Computed values

Compound, Space group, Case, Functional, Remark, Highest-frequency Γ mode without LO–TO splitting [1/cm], observed
trigonal LaScCN2O2, P3m1, -, DFT-PBEsol, without LO-TO splitting, 2111, -
hexagonal BaBi, P-6m2, -, SG4, without LO-TO splitting, 100, -
rhombohedral PbSnTe2, R3m, -, optB88-vdW, without LO-TO splitting, 129, "Pb0.5Sn0.5Te (alloy, cubic rocksalt, Fm-3m): highest zone-centre phonon = 41.13 cm⁻¹ (300 K, inelastic neutron scattering)"
RbHI2, I4/mcm, on the lattice of CsHI2, PBEsol+D3(BJ), without LO-TO splitting, 1028, -
rhombohedral ordered In0.2Ga0.8Sb, R3m, 1.5 GPa, DFT-PBEsol, without LO-TO splitting, 223, -
orthorhombic PbLaKSeTe2, Cmcm, lattice fixed to that of PbLaAgSeTe2, DFT-PBEsol, without LO-TO splitting, 217, -
tetragonal Sc3CoIn2, P4/mmm, -, PET-OMat-S (machine-learned potential), without LO-TO splitting, 269, -
CuAu-ordered Ga0.5Al0.5N, P-4m2, 3 GPa, DFT-PBEsol, without LO-TO splitting, 699, -
tetragonal TiAlN2, I41/amd, -, PET-OMat-S (machine-learned potential), without LO-TO splitting, 655, -
Rb2HgTe, Fm-3m, -, DFT-PBEsol, without LO-TO splitting, 83, -
tetragonal Y3Au2Ga, P4/mmm, -0.75% strain applied along the [100] axis, DFT-HSE06, without LO-TO splitting, 172, -
orthorhombic LuGa2N3, Imm2, -, SevenNet-0+D3(BJ) (machine-learned potential), without LO-TO splitting, 610, -